First-principles data

[HSE06+D3(BJ)] C₂₄H₁₆ (No. 4), under 4 GPa: calculated E_g (direct) = 1.076 eV, reciprocal of the direction-averaged inverse hole effective mass = 1.576 m0 [experiment: C24H16 (P21): optical gap 2.21 eV (film, UV-vis absorption onset)]
[r²SCAN] Cd₂Hg₃Se₂TeS₂ (No. 6), under 4.5 GPa (remark: doubtful: the gap is so narrow that the bands may be crossed or inverted): calculated E_g (direct) = 0.143 eV
[LDA] C₆Br₆ (No. 14), -0.75% equibiaxial strain in (100): calculated E_g (direct) = 2.464 eV
[HSE06] InGa₄P₄Sb (No. 8), at the lattice parameters of InGa₄As₄Sb: calculated E_g (direct) = 0.832 eV
[rSCAN] scheelite-type LuVO₄: calculated E_g (direct) = 2.850 eV [experiment: LuVO4 (I41/amd): band gap 3.87 eV (luminescence excitation spectra)]
[PBE0@PBE] SnGe4Te5 (Cm), +1% uniaxial strain along [100]: calculated E_g (direct) = 1.029 eV
[rSCAN] KLuO₂ (No. 194): calculated E_g (direct) = 4.174 eV
[HSE12] Sr2ZnPSb (Cmc21), at 4 GPa: calculated E_g (direct) = 1.081 eV, median energy of optical excitations = 4.132 eV
[AM05] Li3NbO4 (C2/m): calculated E_g (direct) = 2.485 eV
[evGW0@r2SCAN] In₂Al₃PAs₄ (No. 44): calculated E_g (direct) = 1.979 eV
[HSE06] NaLi₂Rh₃O₆ (No. 148): calculated E_g (direct) = 3.376 eV, reciprocal of the direction-averaged inverse hole effective mass = 2.196 m0
[GW (G₀W₀@PBE)] InGaAlAs₃ (No. 156): calculated E_g (direct) = 0.829 eV
[evGW0@r2SCAN] C₉H₁₁NO₃ (No. 1), under 1 GPa: calculated E_g (direct) = 6.077 eV
[TPSS] K₂Sn₂O₅ (No. 12): calculated E_g (direct) = 1.545 eV
[PBEsol] LiBa4Ta3O12 (Im-3m): calculated E_g (direct) = 2.963 eV
[HSE06] SbI₃ (No. 162), at the lattice parameters of RuI₃: calculated E_g (direct) = 1.723 eV [experiment: unstrained SbI3 (R-3): band gap 2.3 eV]
[GLLB-SC] ZnBH₅ (No. 15): calculated E_g (direct) = 4.126 eV
[HSE06] SnZnSi2O6 (R3), on the lattice of SnZnGe2O6: calculated E_g (direct) = 4.118 eV, median energy of optical excitations = 9.614 eV
[GW (G₀W₀@HSE06)] Al₂TeSe, freestanding sheet: calculated E_g (direct) = 3.845 eV
[GW (G₀W₀@r2SCAN)] HgGaCl₄ (No. 2), under 1 GPa: calculated E_g (direct) = 5.207 eV
[r2SCAN0] palmierite-type Ba₃Nb₂O₈: calculated E_g (direct) = 7.341 eV
[HSE06] Al₄InP₂Sb₃ (No. 44), +1.5% [001] uniaxial strain: calculated E_g (direct) = 1.393 eV, strain energy E_s = 1.252 meV atom⁻¹, uniaxial normal stress (compression negative) = 1.023 GPa
[HSE06] MgGeP₂ (No. 122), under 6 GPa: calculated E_g (direct) = 1.866 eV [experiment: MgGeP2 (sphalerite, F-43m) at ambient pressure: band gap 2.0 eV]
[CAM-B3LYP] NSe₂ (No. 204): calculated E_g (direct) = 3.262 eV
[HSE12s] SnPtS₄ (No. 74), at the lattice parameters of SnPtSe₄: calculated E_g (direct) = 2.028 eV
[HLE17] SbAs3Se6 (P21/m), +1.6% uniaxial strain along [100], other dimensions held: calculated E_g (direct) = 1.035 eV
[HSE06] Cu₂InAlS₂Se₂ (No. 1), under 4.5 GPa: calculated E_g (direct) = 1.989 eV, reciprocal of the direction-averaged inverse hole effective mass = 0.477 m0
[r2SCANh] orthorhombic-I ZrO₂ (No. 61): calculated E_g (direct) = 5.286 eV [experiment: ZrO2 (monoclinic, P21/c): smallest direct gap 5.3 eV (electron energy loss spectroscopy)]
[HSE06] CdAs₂ (No. 98), +1% equibiaxial strain in (110): calculated E_g (direct) = 1.479 eV, median energy of optical excitations = 3.832 eV, strain energy E_s = 1.388 meV atom⁻¹, average in-plane stress (σ_xx + σ_yy)/2 (tensile > 0) = 0.997 GPa
[DD-r2SCANH] Bi₂GeO₅ (No. 36): calculated E_g (direct) = 4.410 eV [experiment: Bi2GeO5 (orthorhombic, Cmc21): optical gap 3.35 eV (powder, nanostructure, from absorption edge near 370 nm, nanosheet microflowers, UV-vis diffuse reflectance)]
[HSE06] CaCr₂O₅ (No. 11), at the lattice parameters of SrCr₂O₅ (remark: doubtful): calculated E_g (direct) = 2.299 eV
[LAK] cubic perovskite KNbO₃, under 4 GPa: calculated E_g (direct) = 2.654 eV